First-principles data

According to r2SCAN+U+rVV10, CuNi5Br12 (space group No. 12) has a theoretical band gap of 0.58 eV.
At the DFT-HSE06 level, Ca3IrIn3Ge2 (space group P-62m) shows a theoretical band gap of 0.00 eV.
According to DFT-HSE06, Gd2(CO3)3 (space group I213) has a theoretical band gap of 7.56 eV.
According to DFT-r2SCAN, Ti6MnAl2 (space group P-62m) has a theoretical band gap of 0.00 eV.
According to DFT-HSE06, KVHSe2O7 (space group P21/m) has a theoretical band gap of 3.70 eV.
According to DFT-HSE06, Ag2MgO4 (space group No. 88) has a theoretical band gap of 2.38 eV.
At the DFT-HSE06 level, NH4Zn(NH3)PO4 (space group No. 14) shows a theoretical band gap of 6.18 eV.
According to DFT-HSE06, NiSO3·6H2O (space group No. 146) has a theoretical band gap of 5.68 eV.
According to DFT-HSE06, wurtzite-stannite Ag2ZnSiS4 has a theoretical band gap of 2.54 eV. Measurements on Ag2ZnSiS4 (Pc) find an optical gap of 3.28 eV (at an unstated temperature, by diffuse reflectance spectroscopy).
According to DFT-r2SCAN, YMn2BC (space group Cm) has a theoretical band gap of 0.00 eV.
According to DFT-HSE06, Mn2MoSe4 (space group P1) has a theoretical band gap of 0.14 eV.
At the r2SCAN+rVV10 level, C14H20Br2O2 (space group No. 14) shows a theoretical band gap of 3.45 eV.
At the DFT-HSE06 level, Sr4MgSi2N6 (space group No. 70) shows a theoretical band gap of 3.07 eV.
According to DFT-HSE06, Cs3PdH7 (space group No. 127) has a theoretical band gap of 2.99 eV.
At the DFT-HSE06 level, CsRbGeSe3 (space group No. 12) shows a theoretical band gap of 2.53 eV.
According to DFT-HSE06, C12H7F4I2NO (space group No. 2) has a theoretical band gap of 4.03 eV.